Computed values

YPd5Si (P4/mmm) / r²SCAN / ρ(300 K): 6.2 micro-ohm cm
ordered YGa0.5Al0.5 (P4/mmm) / r²SCAN / ρ(300 K): 22.4 micro-ohm cm
Heusler ScPd2Sn (Fm-3m) / r²SCAN / ρ(300 K): 49.7 micro-ohm cm [experiment: resistivity 86.38 μΩ cm (polycrystal, 300 K, ac van der Pauw four-probe)]
IrRh4Al5 (P4/m) / PBEsol / ρ(300 K): 5.5 micro-ohm cm
Ag2CuSn (Imm2) / PBEsol / ρ(300 K): 9.5 micro-ohm cm
Y3Zr (Pmm2) / r²SCAN / ρ(300 K): 79.4 micro-ohm cm
TiTaWRu (P4mm) / r²SCAN / ρ(300 K): 9.9 micro-ohm cm
Ti7Al (P4/mmm) / PBEsol / ρ(300 K): 92.3 micro-ohm cm
Hf4C2SbTe (P-6m2) / r²SCAN / ρ(300 K): 27.1 micro-ohm cm
Mg2Sc2Pt3 (R-3m) / PBEsol / ρ(300 K): 15.1 micro-ohm cm
VMo3 (Fm-3m) / r²SCAN (remark: doubtful: two programs disagree under PBEsol) / ρ(300 K): 4.9 micro-ohm cm
HfIrGa5 (P4/mmm) / PBEsol / ρ(300 K): 28.9 micro-ohm cm
PdNiGe (P4/nmm) / PBEsol / ρ(300 K): 11.8 micro-ohm cm
TaRhCu2 (I-4m2) / PBEsol / ρ(300 K): 58.7 micro-ohm cm
Ti3RhAl3Sn2 (P-62m) / r²SCAN (remark: doubtful) / ρ(300 K): 311.0 micro-ohm cm
CdCu6Si (P-6m2) / PBEsol / ρ(300 K): 8.6 micro-ohm cm